crystal & space group & system & functional & remark & result & observed \\
\hline
monoclinic ordered Hf0.5Zr0.5N & C2/m & -0.5% biaxial strain parallel to (001) & r²SCAN & - & electronic density of states near the Fermi level (within about 0.4 eV) 0.301 states/eV per atom; strain-induced change in total energy 1.037 meV per atom; ⟨σ∥⟩ (tension positive) -2.601 GPa & - \\
Co2PtPd8 & C2/m & on the lattice of Co2PtNi8 & GGA-PBEsol & - & electronic density of states near the Fermi level (within about 0.4 eV) 1.034 states/eV per atom; spin polarization ratio near the Fermi energy -19.87 %; largest on-site spin moment 1.736 μ_B & - \\
tetragonal MgO10 & P4/mmm & - & r²SCAN+D3(BJ) & - & electronic density of states near the Fermi level (within about 0.4 eV) 0.750 states/eV per atom & - \\
VMo2TaS8 & P3m1 & - & LDA & - & electronic density of states near the Fermi level (within about 0.4 eV) 0.350 states/eV per atom; spin polarization ratio near the Fermi energy -3.37 %; largest on-site spin moment 0.449 μ_B & - \\
tetragonal NpSn3 & P4/mmm & +1.5% (100) biaxial strain, out-of-plane dimension fixed & LDA & - & electronic density of states near the Fermi level (within about 0.4 eV) 1.859 states/eV per atom; largest on-site spin moment 3.657 μ_B & unstrained NpSn3 (Pm-3m): ordered moment = 0.28 μB (for Np) \\
Th3P4-type La3Te4 & - & - & HSE & - & electronic density of states near the Fermi level (within about 0.4 eV) 0.582 states/eV per atom & - \\
monoclinic Mo3Nb2Se10 & Cm & at a pressure of 1 GPa & r²SCAN+D3(BJ) & doubtful: the average over energy may be far from the value at the Fermi level itself, and can even change the other way & electronic density of states near the Fermi level (within about 0.4 eV) 0.275 states/eV per atom & - \\
tetragonal CoGa8La2 & P4/mmm & -1% uniaxial strain parallel to [100] & optB88-vdW & - & electronic density of states near the Fermi level (within about 0.4 eV) 0.424 states/eV per atom & - \\
rhombohedral AgTi & R-3m & - & PBEsol+SOC & - & electronic density of states near the Fermi level (within about 0.4 eV) 1.237 states/eV per atom & - \\
CaGaP2O8 & C2/m & - & r²SCAN & - & electronic density of states near the Fermi level (within about 0.4 eV) 0.556 states/eV per atom & - \\
orthorhombic KLiO4Se & Imm2 & Imm2 ordered phase & HSE & doubtful: a missing or small moment may come from starting with too little spin, or none & electronic density of states near the Fermi level (within about 0.4 eV) 0.249 states/eV per atom & - \\
tetragonal F6MoZn & I4/mmm & - & GGA-PBEsol & - & electronic density of states near the Fermi level (within about 0.4 eV) 0.514 states/eV per atom; spin polarization ratio near the Fermi energy 100 %; largest on-site spin moment 1.684 μ_B & - \\
rhombohedral Cu2Rh7Sr3 & R-3m & - & r²SCAN & - & electronic density of states near the Fermi level (within about 0.4 eV) 1.066 states/eV per atom & - \\
trigonal STe3VW & P3m1 & lattice parameters set to WMoSTe3 values & HSE & - & electronic density of states near the Fermi level (within about 0.4 eV) 0.102 states/eV per atom; spin polarization ratio near the Fermi energy 47.51 %; largest on-site spin moment 1.349 μ_B & - \\
orthorhombic Co2CrMnZr2 & Cmcm & - & HSE & doubtful: the cell isn't fully relaxed & electronic density of states near the Fermi level (within about 0.4 eV) 0.615 states/eV per atom; spin polarization ratio near the Fermi energy -18.82 %; largest on-site spin moment 3.895 μ_B & - \\
Nb3AlN2 & P63/mmc & - & LDA & - & electronic density of states near the Fermi level (within about 0.4 eV) 0.582 states/eV per atom & - \\
monoclinic NbS8Ta2Ti & P2/m & shear strain of +5.4% between the [100] and [001] directions & rVV10 & - & electronic density of states near the Fermi level (within about 0.4 eV) 0.515 states/eV per atom; strain-induced change in total energy 2.961 meV per atom; shear stress τ 0.895 GPa & - \\
monoclinic Ba3Cu6Ge2Si & C2/m & +1.5% biaxial strain parallel to (001) & GGA-PBEsol & - & electronic density of states near the Fermi level (within about 0.4 eV) 0.426 states/eV per atom; ⟨σ∥⟩ (tension positive) 2.726 GPa & - \\
monoclinic SbSe4Te & C2/c & - & r²SCAN+D3(BJ) & - & electronic density of states near the Fermi level (within about 0.4 eV) 0.352 states/eV per atom; energy relative to the P2/m ordering 0.440 meV per atom & - \\
tetragonal AlNi12Si3 & P4/mmm & - & TM & - & electronic density of states near the Fermi level (within about 0.4 eV) 0.756 states/eV per atom & - \\
monoclinic MoNb2Se8W & Pm & +2% (001) biaxial strain, out-of-plane dimension fixed & rev-vdW-DF2 & - & electronic density of states near the Fermi level (within about 0.4 eV) 0.428 states/eV per atom; strain-induced change in total energy 9.679 meV per atom; ⟨σ∥⟩ (tension positive) 3.823 GPa & - \\
orthorhombic Fe6Ge6Mn & Immm & - & r²SCAN & - & electronic density of states near the Fermi level (within about 0.4 eV) 0.439 states/eV per atom; spin polarization ratio near the Fermi energy -25.75 %; largest on-site spin moment 3.942 μ_B & - \\
monoclinic NbSSe & Pm & - & LAK & - & electronic density of states near the Fermi level (within about 0.4 eV) 0.554 states/eV per atom & - \\
rhombohedral Co7Mo2Nb4 & R3m & - & BEEF-vdW & - & electronic density of states near the Fermi level (within about 0.4 eV) 1.237 states/eV per atom; spin polarization ratio near the Fermi energy -5.50 %; largest on-site spin moment 1.017 μ_B & - \\
V2Pt2S6TeSe & P1 & no spin & GGA-PBEsol & - & electronic density of states near the Fermi level (within about 0.4 eV) 0.517 states/eV per atom & - \\
monoclinic Ag2MnS6Sb2 & C2/m & - & GGA-PBEsol & - & electronic density of states near the Fermi level (within about 0.4 eV) 0.338 states/eV per atom; spin polarization ratio near the Fermi energy 41.25 %; largest on-site spin moment 3.143 μ_B & - \\
high-temperature trivanadium pentoxide & - & - & r²SCAN & - & electronic density of states near the Fermi level (within about 0.4 eV) 0.493 states/eV per atom; spin polarization ratio near the Fermi energy 99.94 %; largest on-site spin moment 1.742 μ_B & V3O5 (P2/c): ordered moment = 1.05 μB (for V, 1.5 K, neutron powder diffraction) \\
orthorhombic Cr6Ga6Mn & Immm & - & LDA (VWN) & - & electronic density of states near the Fermi level (within about 0.4 eV) 0.798 states/eV per atom; spin polarization ratio near the Fermi energy 10.53 %; largest on-site spin moment 3.381 μ_B & - \\
Ir2CoPdSi2 & P3m1 & -2% biaxial strain in the (0001) plane & HSE & - & electronic density of states near the Fermi level (within about 0.4 eV) 0.279 states/eV per atom; spin polarization ratio near the Fermi energy -10.59 %; largest on-site spin moment 2.225 μ_B & - \\
cubic Fe13Ge3 & Pm-3m & -3% uniaxial strain parallel to [111] & GGA-PBEsol & - & electronic density of states near the Fermi level (within about 0.4 eV) 0.979 states/eV per atom; spin polarization ratio near the Fermi energy 4.67 %; largest on-site spin moment 2.447 μ_B; longitudinal stress in uniaxial tension (+) or compression (−) -12.32 GPa & - \\
ZrNbMo2S8 & P-6m2 & - & LDA & - & electronic density of states near the Fermi level (within about 0.4 eV) 0.322 states/eV per atom & - \\
monoclinic Se7Sn2Ta2Te & Pm & - & HSE06+D3(BJ) & - & electronic density of states near the Fermi level (within about 0.4 eV) 0.287 states/eV per atom & - \\